- Ta₄C₂N in R3̄m, dilute Pb impurity: r²SCAN dissolution energy of lead 4.02 eV, solution energy of Pb referenced to its chemical potential at saturation 4.02 eV, volume change per Pb solute atom 5.6 Å3
- TaP2 in C2/m: r²SCAN density 8.44 g cm⁻³, formation energy with respect to competing phases -59 meV per atom, cohesive energy 5.65 eV/atom, DOS at E_F 0.05 per eV per atom; vs observed: density 8.521 g/cm³ (X-ray)
- Li₂V₆O₁₃ in C2/m: r²SCAN highest magnetic moment on any atom 1.10 μB, spontaneous magnetization 0.30 T, abs(P(E_F)) 100 %, FM stabilisation energy against the most favourable competing order 5 meV per magnetic atom
- SrHfAs₂ in R3̄m: r2SCAN+rVV10 V/N 24.3 Å3/atom
- PmIr₂P₂ in P4/nmm: r²SCAN B_0 197 GPa
- stannite Cu₂HgSiTe₄ (102) in I4̄2m: r²SCAN (remark: on (102), with the saddle 0.16 eV below the gas) ΔE‡_diss from H₂O(g) (r²SCAN) 0.00 eV
- Cs₂HgPtBr₆ in I4/mmm: r2SCAN+rVV10 net spin moment 0.00 μB per atom
- GaAl₂P₃ in Cc: DD-RSH-CAM with spin-orbit coupling theoretical bandgap 2.40 eV
- Cu3ZrSe3 in P-1, elements: metals: r2SCAN+rVV10 ΔE for the lowest-energy site swap of two unlike atoms 1.01 eV
- Y₆Ni₂Cu in Immm: PBEsol density 5.69 g cm⁻³, formation energy with respect to competing phases 26 meV per atom, DOS at E_F 0.92 per eV per atom
- HfTa₅C₄ in C2/m: r²SCAN theoretical bandgap 0.00 eV
- Ag2HgGeTeS3 in Cm: HSE06 theoretical E_g^dir 0.85 eV, theoretical E_gap with SO coupling 0.77 eV
- MgRhIn₄ (110) in I4/mcm: RPBE ΔE_C (RPBE) 3.56 eV
- beta-anhydrous magnesium sulfate: HSE06 theoretical E_g^dir 7.89 eV
- MoPt2 in Immm, (015) surface: RPBE E_vac − E_F 4.98 eV
- ZnBeGe₂N₄ in I4̄: an optimally tuned hybrid (PBE-based, with a spin-orbit correction) theoretical E_g,dir − E_g,fund (OT hybrid functional) 0.00 eV
- γ-lithium beryllium silicate: r²SCAN V/N 9.0 Å3/atom; vs observed: Li2BeSiO4 (Pc): volume 8.88 Å³/atom (diffraction)
- Zn₂GaPN₄ in I4̄: HSE06 V/N 10.6 Å3/atom
- Ti3CuO in Cmcm: r2SCAN+rVV10 B_0 177 GPa
- SrIn3 in P63/mmc, (10-11) surface: PBEsol E_vac − E_F 3.67 eV
- orthorhombic zinc germanium dinitride, neutral V_Zn: r²SCAN change in total cell magnetization due to one vacancy 2 μB
- Ca₅Nb₄O₁₅ in P3̄c1: r²SCAN B_0 149 GPa
- rubidium metatitanate (112) in Cmcm: r2SCAN+rVV10 surface energy per unit area 0.65 J m⁻²
- SrCd₃O₄ (201) in Cmmm: r²SCAN ionization potential 4.53 eV